1. (001) Ge2IrNi surface in P2_1/m, No. 11, no spin: r2SCAN work function 4.63 eV
2. BiTe3Y in R3m, No. 160: HSE06 calculated least direct gap 1.32 eV, calculated band gap with spin-orbit coupling 0.00 eV
3. (11-20) InMn2Pd4Sn surface in R-3m, No. 166: r2SCAN work function 4.44 eV
4. CaPdIn4 in Cmcm: r2SCAN+rVV10 volume 23.2 Å³ per atom
5. CaReN3 in C2/c, (110) surface: r2SCAN surface energy 0.68 J/m²
6. strontium zinc oxysulfide in P6_3mc, No. 186: r2SCAN shear modulus 34 GPa, Young's modulus 87 GPa
7. Mn7O12Y in Im-3, No. 204: r2SCAN magnetic moment 1.40 μB per atom
8. (0001) AsCsO6Te surface in P312, No. 149: r2SCAN (remark: may be polar) surface energy 1.08 J/m²
9. Ruddlesden–Popper O7Sr3Ti2, gap: HSE06, wavelength: 589, thickness: 500: an independent-particle absorption spectrum (r2SCAN, shifted to HSE06's gap) calculated height of the onset of absorption above the band gap 0.35 eV, refractive index at 589 nm 2.18, birefringence at 589 nm 0.028
10. Cr2F2Li3O8P2 in P-1, No. 2: r2SCAN+U density 3.25 g/cm³, energy above competing phases 36 meV/atom
11. CsFeSiO4 in Pna21: r2SCAN+U magnetic moment 0.00 μB per atom
12. HfW2O8 in P213: HSE06 calculated least direct gap 5.53 eV
13. MoN2Ta2 in I4/mmm, No. 139: r2SCAN volume 11.7 Å³ per atom
14. AgGe7Te16 in I-4, No. 82: r2SCAN+rVV10 formation energy 0.03 eV per atom
15. (401) PdSe3Sn surface in C2/m, No. 12: r2SCAN+rVV10 surface energy 0.20 J/m²
16. AlFeSi in Cmcm, No. 63, no spin: r2SCAN volume 12.5 Å³ per atom
17. AlDyMn in Imma, No. 74: r2SCAN volume 19.9 Å³ per atom
18. CuO3Ta in Cmcm, No. 63: derived from a search for surface states (r2SCAN) (remark: a learned potential puts a cut that couldn't be used 0.23 J/m² lower; the crystal distorts in a learned potential) share of the crystal's semilocal gap that the face keeps 100 %
19. (101) GeMg5Rh6 surface in Immm, No. 71: r2SCAN surface energy 1.90 J/m²
20. (11-2) F5LiSi surface in C2/c, No. 15: r2SCAN+rVV10 (remark: perhaps lowered by a distortion) surface energy 0.40 J/m²
21. Nb2Se in C2/m, No. 12: r2SCAN density 7.81 g/cm³, energy above competing phases -21 meV/atom, cohesive energy 5.75 eV/atom, states at Fermi level 0.53 per eV per atom
22. Bi17O36PdY6 in P1, No. 1: r2SCAN volume 17.2 Å³ per atom
23. Ga3InO6 in P-1, No. 2: QSGW with the vertex band gap by QSGW with the vertex 5.37 eV, least direct gap by QSGW with the vertex 5.40 eV; vs measured: (In0.25Ga0.75)2O3 (alloy): band gap = 4.55 eV (film); In0.5Ga1.5O3 (alloy, monoclinic beta-Ga2O3 type (dominant), C2/m): band gap = 4.55 eV (film)
24. 1:2 ordered perovskite barium magnesium tantalate: r2SCAN volume 13.7 Å³ per atom; vs measured: volume = 13.65 Å³/atom (diffraction)